Simulation summary

[r2SCAN meta-GGA] GeSi3Ti2(001) surface (space group P2/c, no. 13), 6.4 Å thick film (remark: doubtful: it includes the strain energy of another functional's geometry): surface energy σ = 1.88 J/m²
[MACE-MPA-0+D3(BJ) (machine-learned potential)] cubic SZn: mean atomic volume = 19.5 Å³/atom; vs experiment: volume 19.78 Å³/atom (diffraction)
[DFT (PBE)] Si4TiW(110) surface (space group F222, no. 22), 8.1 Å thick film: average DOS within approximately ±0.2 eV of the Fermi level = 0.500 states/eV per atom
[DFT-LDA] FeB-type LaSi (space group Pnma): average DOS within approximately ±0.2 eV of the Fermi level = 0.894 states/eV per atom